Calculated properties

Cd2Cu4S3Se3 (P3m1)
functional: r²SCAN+SOC
computed band gap: 0.0 eV

RhNi2Co3 (P4/mmm)
functional: PBEsol+DMFT
computed band gap: 0.0 eV

Cd3PtBa (I4mm), at the lattice parameters of BaPtIn3
functional: r²SCAN+D3(BJ)
computed band gap: 0.0 eV

Al2Ru (Fddd), (100) in-plane biaxial strain of +0.5%
functional: HSE
computed band gap: 0.6 eV
expt.: unstrained Al2Ru (Fddd): band gap 0.3 eV (polycrystal, 95% dense, Arrhenius fit of resistivity above 500 K)

delafossite AlCuO2 (R-3m), (10-10) in-plane biaxial strain of +1%
functional: PBE0
computed band gap: 4.1 eV

In3AlP3Bi (R3m)
functional: revTPSS
remark: doubtful: the gap is so narrow that the bands may be crossed or inverted
computed band gap: 0.1 eV

Ru2RhTa (I-4m2), at the lattice parameters of TaRhCu2
functional: HSE
computed band gap: 0.0 eV

Zr4AgAl3 (I4/mmm)
functional: LDA (VWN)
computed band gap: 0.0 eV

ordered Mg0.5Cd0.5Se (P-4m2), (001) in-plane biaxial strain of -3.6%
functional: LDA
computed band gap: 1.5 eV

CaIn2O4 (Fd-3m)
functional: M05
computed band gap: 4.6 eV
expt.: CaIn2O4 (Pnma): band gap 3.2 eV (powder, approximate, RuO2-loaded photocatalyst)

Sn2BaTl2Te4 (C2/m), [010] axis strained uniaxially by -3%
functional: HSE
computed band gap: 0.6 eV

NiMg2O3 (Immm), [100] axis strained uniaxially by -1%
functional: PBEsol+DMFT
computed band gap: 5.3 eV

TiAs2S6 (R3), -1.5% biaxial strain in the (0001) plane
functional: HSE06+D3
computed band gap: 2.2 eV

Ti2CuAs3 (P-4m2)
functional: HSE
computed band gap: 0.0 eV

Rh2Zn2InScO8 (C2/m)
functional: GW (G0W0@HSE06)
computed band gap: 2.9 eV

Ba2Sr2P2O (I4/mmm), -1% biaxial strain in the (001) plane
functional: HSE
computed band gap: 1.2 eV

IrMo3Nb4 (Pmmm)
functional: WC
computed band gap: 0.0 eV

In2AlGaSe4 (P1), +1.6% biaxial strain in the (001) plane, other dimensions held
functional: sX-LDA
computed band gap: 0.7 eV

Hf3Si2 (P4/mbm), (110) in-plane biaxial strain of -2%
functional: HSE
computed band gap: 0.0 eV

ZnBa2O3 (C2/c)
functional: DD-RSH-CAM
computed band gap: 5.8 eV

WNb3Ta2C6 (P3m1)
functional: HSE
computed band gap: 0.0 eV

AlB3N4 (P-43m), +1.5% uniaxial strain along [111]
functional: HSE
computed band gap: 5.0 eV

NiTi2B2 (Cmmm)
functional: TM
computed band gap: 0.0 eV

AlSiP (R3m)
functional: PBEsol0
computed band gap: 2.4 eV